MS1 run on monoclinic PbThRb2S4 (P2/m, No. 10), Br_S (next to 1 Pb, 3 Rb and 2 Th), 12.5% Br finished: theoretical largest spacing between adjacent energy levels near the Fermi level = 1.776 eV, theoretical HOMO-LUMO gap = 0.486 eV
GGA-PBEsol run on orthorhombic ordered ZnS0.25Se0.75 (Amm2, No. 38) finished: theoretical largest spacing between adjacent energy levels near the Fermi level = 1.319 eV, theoretical HOMO-LUMO gap = 1.319 eV
GGA-PBEsol run on MgCd2HgS4 (Pm), neutral Mg vacancy, 32-atom cell finished: theoretical largest spacing between adjacent energy levels near the Fermi level = 1.128 eV, theoretical HOMO-LUMO gap = 0.000 eV
HSE run on stannite-type SnZnAg2S4, Nb_Sn, 1 in 4 (remark: doubtful) finished: theoretical largest spacing between adjacent energy levels near the Fermi level = 0.682 eV
r2SCANh run on trigonal Ga5In3TeSe7 (P3m1, No. 156), Al_Ga (site 3 of 5), 1 in 15 (remark: doubtful) finished: theoretical largest spacing between adjacent energy levels near the Fermi level = 0.558 eV
HSE run on monoclinic MoZrO5 (C2/c, No. 15), N_O (site 2 of 3), 10% N (remark: doubtful) finished: theoretical largest spacing between adjacent energy levels near the Fermi level = 2.402 eV
GW (G0W0@r2SCAN) run on trigonal Pb2SrTe3 (P-3m1, No. 164) finished: theoretical largest spacing between adjacent energy levels near the Fermi level = 1.823 eV, theoretical HOMO-LUMO gap = 1.823 eV
HSE03 run on rhombohedral AgNO3 (R-3c, No. 167), V_N^0, 30-atom cell finished: theoretical largest spacing between adjacent energy levels near the Fermi level = 2.512 eV, theoretical HOMO-LUMO gap = 2.512 eV, total spin moment per cell = 1 μ_B, largest atomic spin magnetic moment = 0.323 μ_B
HSE run on monoclinic GaZnAgSe3 (Cm, No. 8), Ga_Ag^0, 36-atom cell finished: theoretical largest spacing between adjacent energy levels near the Fermi level = 1.314 eV, theoretical HOMO-LUMO gap = 1.314 eV
rVV10 run on Mn2SCl2 (C2/m), neutral S-on-Cl antisite, 30-atom cell finished: theoretical largest spacing between adjacent energy levels near the Fermi level = 0.742 eV, theoretical HOMO-LUMO gap = 0.189 eV
DD-r2SCANH run on pyrite-type SnO2 (Pa-3, No. 205) finished: theoretical largest spacing between adjacent energy levels near the Fermi level = 3.386 eV, theoretical HOMO-LUMO gap = 3.386 eV; vs measured: SnO2 (P42/mnm): band gap 3.6 eV (300 K, optical)
HSE run on rhombohedral GaRuF6 (R-3, No. 148), Cu_i^0, 32-atom cell finished: theoretical largest spacing between adjacent energy levels near the Fermi level = 0.986 eV, theoretical HOMO-LUMO gap = 0.187 eV, total spin moment per cell = 3 μ_B, largest atomic spin magnetic moment = 0.699 μ_B